First-principles data

At the r²SCAN+rVV10 level, Cs2Li5Bi2 (space group P-3m1, trigonal) shows a volume of 33.6 Å³/atom.
At the r²SCAN+rVV10 level, Si7C7H (space group P-3m1, trigonal) shows a volume of 10.3 Å³/atom.
According to r²SCAN+rVV10, LiSbO3 (space group R-3, rhombohedral) has a volume of 11.1 Å³/atom. Measurements on LiSbO3 (Pnna) find a volume of 10.78 Å³/atom (diffraction).
According to r²SCAN, Ag2Se (space group P2_1/c, monoclinic) has a volume of 20.8 Å³/atom. Experiment gives Ag2Se (P212121) a volume of 19.86 Å³/atom (290 K, diffraction).
According to r²SCAN, LiGe2N3 (space group Cmc2_1, orthorhombic) has a volume of 11.1 Å³/atom.
According to HSE06, AgMnF6 (space group P-1) has a volume of 13.6 Å³/atom.
At the r²SCAN+rVV10 level, HgZn2Se3 (space group Cc) shows a volume of 24.4 Å³/atom.
At the r²SCAN level, Y4Cu2Te3 (space group P-3m1, trigonal) shows a volume of 25.9 Å³/atom.
According to r²SCAN, Bi3GaMo2O12 (space group P-4, tetragonal) has a volume of 14.1 Å³/atom.
According to r²SCAN, TbLu3Fe4Si8 (space group Pmm2) has a volume of 16.2 Å³/atom.
At the r²SCAN+rVV10 level, K2NaZn4InF12 (space group Imm2) shows a volume of 12.9 Å³/atom.
At the r²SCAN level, YAl3C3 (space group P63mc) shows a volume of 12.5 Å³/atom.